First-principles data

crystal & space group & case & expt. & theory & result \\
\hline
NbV & Pm-3m & - & - & MACE-MPA-0 (machine-learned potential) & formation energy per atom 0.05 eV/atom \\
Ni₃Sb & #221 & - & Ni3Sb (Pmmn): volume = 13.02 Å³/atom (diffraction) & r2SCAN & mean atomic volume 12.6 Å³ per atom \\
barium tritelluride & #113 & - & - & PBE & bulk modulus B0 24 GPa \\
niobium pentoxide & #55 & +0.5% axial strain in the [010] direction & unstrained Nb2O5 (orthorhombic T-phase, Pbam): band gap = 3.42 eV (powder, UV-vis spectroscopy) & HSE06 & computed direct band gap 4.052 eV \\
HfSn5N8 & I-4 & - & - & PET-OMat-S (machine-learned potential) & frequency of the lowest Γ-point optical mode (negative values denote imaginary frequencies) 67.26 cm-1 \\
Ba2LaTaO6 & R-3 & - & - & RPBE & formation energy per atom -2.93 eV/atom \\
Tl5CrO4 & Pmmn & - & - & PBE+U & net magnetic moment μ 0.00 μ_B/atom \\
SbGaN₂ & #156 & - & - & PBE & computed direct band gap 0.692 eV \\